## ScZr2Bi (I-4)
DFT-r2SCAN results
remark: the magnetic order is undecided
highest magnetic moment on any atom: 0.18 μB
saturation magnetisation μ_0M_s: 0.05 T
magnitude of the spin polarization at the Fermi level: 22 %
magnetic energy difference ΔE = E_other − EFM (lowest-energy other order): 2 meV per magnetic atom

## (10-11)-oriented GaNV2 MAX phase surface
r2SCAN+rVV10 results
surface formation energy: 2.1 J m-2

## Zr6FeSn2 (P-62m)
DFT-PBEsol results
formation enthalpy: -0.4 eV/atom

## CsN2W (Fd-3m, no. 227)
r2SCANh results
highest magnetic moment on any atom: 0.19 μB
saturation magnetisation μ_0M_s: 0.07 T

## Mg2Rh3Si (Cmmm), (100) surface
DFT-r2SCAN results
surface formation energy: 1.8 J m-2

## MgAg3Au2 (R32), (11-23) surface
DFT-r2SCAN results
surface formation energy: 1.0 J m-2

## CaF2-type Al2Pt
DFT-r2SCAN results
formation enthalpy: -1.0 eV/atom
experiment: formation enthalpy = -252 kJ/mol (quoted from the de Boer and Pretorius compilations)

## (101)-oriented Fe2O5Sr2 surface (Fmmm, no. 69)
DFT-r2SCAN results
surface formation energy: 1.0 J m-2

## Ba2Sb3Sn (Pm, no. 6)
r2SCAN+rVV10 results
formation enthalpy: -0.8 eV/atom

## (211)-oriented half-Heusler MgPdSb surface
DFT-r2SCAN results
surface formation energy: 1.0 J m-2

## CN4Si2 (Aea2, no. 41)
DFT-r2SCAN results
volume: 13 Å3/atom

## Ba5(BO3)3(CN) (C2221)
DFT-r2SCAN results
volumetric mass density: 4.77 g/cm3
energy relative to the most stable decomposition products: 20 meV atom⁻¹
cohesive energy Ec: 6.22 eV/atom